| crystal | space group | theory | result | measured |
|---|---|---|---|---|
| Ag₅Au₃S₄ | P1 | HSE06 | computed least direct gap 1.91 eV | - |
| Y₄NiMn₃O₁₂ | P-1 | r2SCAN+U | computed least direct gap 0.62 eV | - |
| Zn₃V₂O₈ | Cmce | HSE06 | computed least direct gap 4.41 eV | band gap = 2.96 eV (powder, UV-vis absorption edge with integrating sphere) |
| baddeleyite-type TaON | - | r2SCAN | computed least direct gap 2.59 eV | smallest direct gap = 2.67 eV (powder, optical) |
| Bi₂ZnF₈ | C2/m | HSE06 | computed least direct gap 6.24 eV; density 6.46 g/cm³; energy above competing phases 11 meV/atom | - |
| Sn2Te5 | C2/m | HSEsol | computed least direct gap 0.95 eV; density 6.11 g/cm³; energy above competing phases 73 meV/atom | - |
| cubic CdO2 | Pa-3 | r2SCANh | computed least direct gap 2.88 eV; density 6.46 g/cm³; energy above competing phases 185 meV/atom | - |
| Ba₂BiInS₅ | Cmc2₁ | HSE06 | computed least direct gap 2.81 eV; density 5.06 g/cm³; energy above competing phases -13 meV/atom | density = 5.118 g/cm³ (single crystal, 293 K, X-ray density, single-crystal X-ray diffraction) |
| olivine LiInGeO₄ | - | HSE06 | computed least direct gap 4.26 eV | - |
| HgBeS₂ | Pna2₁ | HSE06 | computed least direct gap 2.61 eV | - |
| scheelite-type CaMoO₄ | - | PBE0 | computed least direct gap 5.84 eV; density 4.23 g/cm³; energy above competing phases -151 meV/atom | band gap = 3.87 eV (powder, optical band gap), density = 4.23 g/cm³ (powellite) |
| Pb₂(SO₄)F₂ | C2/c | HSE06 | computed least direct gap 5.16 eV | - |
| MgCd2O3 | Cmc21 | HSE06 | computed least direct gap 2.28 eV; computed band gap with spin-orbit coupling 2.27 eV | - |
| TlCaAsO₄·6H₂O | Pmn2₁ | r2SCAN+rVV10 | computed least direct gap 4.96 eV | - |
| wurtzite-stannite Cu₂MgSiSe₄ | - | r2SCANh | computed least direct gap 2.06 eV; density 4.68 g/cm³; energy above competing phases -8 meV/atom | density = 4.676 g/cm³ (orthorhombic, single crystal, calculated from X-ray cell) |
| SnPN₃ | P2₁ | HSE06 | computed least direct gap 4.28 eV; density 4.67 g/cm³; energy above competing phases 238 meV/atom | - |